Calculated properties

crystal  symmetry  case  observed  functional  remark  highest phonon wavenumber at q = 0 (without LO–TO splitting) [cm^-1]
tetragonal AlCu  No. 123  -  -  r2SCAN  without LO-TO splitting  270
ZrO2  P42/nmc  -  highest zone-centre phonon = 648 cm⁻¹ (tetragonal, powder, Raman spectroscopy)  PBEsol  without LO-TO splitting  641
monoclinic Zr₂Ta₃C₅  No. 12  -  -  MACE-MPA-0 (machine-learned potential)  without LO-TO splitting  667
cubic TiGeO₄  No. 216  under 6 GPa  -  MACE-MPA-0+D3(BJ) (machine-learned potential)  without LO-TO splitting  1040
rhombohedral K₃Au₃Sb₂  No. 166  +1.5% strain along the [0001] axis, no transverse cell relaxation  -  PBE  without LO-TO splitting  177
MgZnO2  P-4m2  -  -  PBE  without LO-TO splitting  517
tetragonal BiOCl  No. 129  under uniaxial strain of +4.5% in the [110] direction  -  PBE+D3(BJ)  without LO-TO splitting  447
tetragonal Sr₂H₂ClBr  No. 99  under 12 GPa  -  PET-OMAD-S (machine-learned potential)  without LO-TO splitting  1120
Al2AsSb  P-4m2  +1% biaxial strain in the (001) plane  -  PBE  without LO-TO splitting  342
fluorite MgF2  Fm-3m  -3% uniaxial strain along [110]  unstrained MgF2 (rutile, P42/mnm): highest zone-centre phonon = 511.2 cm⁻¹ (single crystal, 300 K, Raman spectroscopy)  PBEsol  without LO-TO splitting  396
B2 CoFe  No. 221  under 3 GPa  -  EAM (force field)  without LO-TO splitting  298
HfZr3O8  P-42m  -  -  PBEsol  without LO-TO splitting  707